Calculated properties

AuCu2AsSe4 (P-42m) by PET-MAD-S 1.6 (machine-learned potential) → lowest optical phonon at the zone centre (negative if imaginary) 24.52 cm⁻¹
rock-salt ZnTe (Fm-3m) by DFT-PBEsol → density of states within about 0.2 eV of the Fermi level 0.494 states/eV per atom, mean Fermi velocity 6.614 10⁵ m/s
CoRhMn₂Ge₂ (P-6m2) by PET-OMat-S (machine-learned potential) → formation energy -0.25 eV/atom
4H-Ge (P63/mmc), +0.75% biaxial strain in the (10-10) plane by DFT-PBEsol → volume 23.2 Å³/atom; vs experiment: unstrained Ge (Fd-3m): volume 22.64 Å³/atom (298 K, diffraction)
Cs2NaBiI6 (Fm-3m), -1.5% biaxial strain in the (111) plane by PET-MAD-S 1.6 (machine-learned potential) → energy relative to the unstrained cell 1.420 meV/atom, mean in-plane stress, positive in tension -0.343 GPa
Pd₇Co₂Fe₃ (P-4m2) by RPBE → theoretical band gap 0.00 eV
Ta₄Ge₃C (Pm) by DFT-PBE → formation energy 0.17 eV/atom
hafnium germanate (HfGeO₄) (I4₁/a), under 20 GPa by PBE0@PBE → theoretical band gap 7.47 eV
AlGaHfMoO8 (Cm), -1.2% biaxial strain in the (010) plane by DFT-r2SCAN (remark: doubtful) → hole mass (harmonic mean over directions) 7.152 m_e
bismuth antimonide (BiSb) (R3m) by PET-OMat-S (machine-learned potential) → volume 34.3 Å³/atom
LaGaBi2O6 (R3) by MACE-MPA-0+D3(BJ) (machine-learned potential) (remark: without LO-TO splitting) → highest zone-center phonon frequency 573 cm-1
PdCoMn (I4mm) by PET-OMat-S (machine-learned potential) → shear modulus (Hill average) 54.83 GPa, Young's modulus (Hill average) 145.9 GPa, Poisson's ratio (Hill average) 0.330, longitudinal speed of sound in a polycrystal 4.877 km/s, transverse speed of sound in a polycrystal 2.456 km/s, elastic Debye temperature 345.1 K
InTl₂Br₃ (Cmmm) by DFT (LDA) (remark: doubtful: it includes the strain energy of another functional's geometry) → formation energy -0.89 eV/atom
Mg₂GeO₂S₂ (Cm), (001)-plane biaxial strain: +2.4%, cell clamped out of plane by DFT-PBEsol → hole mass (harmonic mean over directions) 0.711 m_e, energy relative to the unstrained cell 7.627 meV/atom, mean in-plane stress, positive in tension 3.343 GPa
Cu₃Au₇ (C2), biaxial ε∥ = +3%, (100) plane by DFT-PBE → mean in-plane stress, positive in tension 2.787 GPa
PdCo₅ (Amm2) by AM05 → net magnetic moment 1.44 μB/atom